First-principles data

compound, space group, case, functional, remark, volume per atom [Å^3/atom], expt.
ZnLa2MnO6, R-3, -, DFT-PBEsol, -, 11.6, -
Ga4AlSb5, Cm, -0.8% biaxial strain in the (11-20) plane, DFT (LDA), -, 27.6, -
FeB-type MnB, Pnma, -1.5% uniaxial strain along [010], PET-OMat-S (machine-learned potential), -, 8.3, unstrained MnB (Pnma): volume 8.58 Å³/atom (diffraction)
Rb2PdPtO4, Amm2, -, DFT (r2SCAN), -, 21.5, -
Pd7Ag, Fm-3m, -, DFT (LDA), -, 14.3, -
AgAuIn3, P2/m, -, DFT-PBEsol, -, 22.3, -
Hf2Ti2MoIr3, I-4m2, (001) in-plane biaxial strain of +0.5%, DFT-PBEsol, -, 16.0, -
MoPt2, Immm, -1% biaxial strain in the (010) plane, hybrid DFT (HSE06), -, 14.7, unstrained MoPt2 (Immm): volume 15.06 Å³/atom (diffraction)
GeMg3O4, R-3m, -, DFT (r2SCAN), -, 10.2, -
ordered Mg0.5Zn0.5O, Pm, -, MACE-MPA-0+D3(BJ) (machine-learned potential), -, 12.0, -
VPO5 (vanadyl phosphate), P4/nmm, -, rev-vdW-DF2, -, 11.6, VPO5 (Pnma): volume 11.87 Å³/atom (diffraction)
HfSbO4, C2/m, -, vdW-DF2, -, 15.4, -
CuInSe2 (copper indium diselenide), R-3m, -, DFT-PBEsol, -, 19.6, CuInSe2 (I-42d): volume 24.24 Å³/atom (diffraction)
CdHg2S2Se, R3m, (0001) in-plane biaxial strain of -2.25%, GAM, -, 28.4, -
Co2Ag2Ir3, Cm, -, DFT-PBEsol, -, 13.8, -
In2AlSbAs2, Imm2, -, PET-OMat-S (machine-learned potential), -, 29.7, -
double perovskite strontium nickel tungstate, I4/m, "ε_[001] = -1%, uniaxial", CHGNet 0.3.0 (machine-learned potential), -, 12.8, unstrained Sr2NiWO6 (I4/m): volume 12.22 Å³/atom (diffraction)
Co2AlSn, P4/mmm, "67% unlike-species pairs, P4/mmm ordering", DFT-PBEsol, -, 13.1, -
Fe2Pt5Zn, I4/mmm, spin polarization neglected, mBEEF, -, 13.3, -
ordered Ga0.4Al0.6P, Cm, "ε_[100] = +1.5%, uniaxial", GFN1-xTB (tight binding), -, 22.0, -
Nb3MoAl2B2, P3m1, -, DFT-PBEsol, -, 14.6, -
SrAgO2, Cmmm, -, MACE-MPA-0 (machine-learned potential), -, 16.0, -
Pt7Pb, Fm-3m, (110) in-plane biaxial strain of +2%, EAM (force field), -, 16.8, -
In2CO, R-3m, -, DFT (r2SCAN), -, 14.8, -
La5AgS8, I-4, (100) in-plane biaxial strain of +0.8%, DFT-PBEsol, -, 22.8, -
Zn4Hg3Se3Te4, R3m, (0001) in-plane biaxial strain of +2%, DFT (r2SCAN), -, 29.6, -
Li4H16PN3C4O12, P1, -, MACE-MPA-0+D3(BJ) (machine-learned potential), doubtful: it relaxed to a cell whose proportions differ from the given one's by over 8%, 10.0, -
NbMoAl6, P4/mmm, -3% uniaxial strain along [001], HSEsol, -, 14.8, -
MgGa2O4 (magnesium gallate), R3m, -, DFT (r2SCAN), -, 10.3, -
HfZrSnO6, I4mm, -, DFT-PBEsol, -, 10.8, -
Ta3WAs4, Pm, -, DFT-PBEsol, -, 17.1, -
Pt4Cd3Al, I4/mmm, -, MACE-MPA-0 (machine-learned potential), -, 16.8, -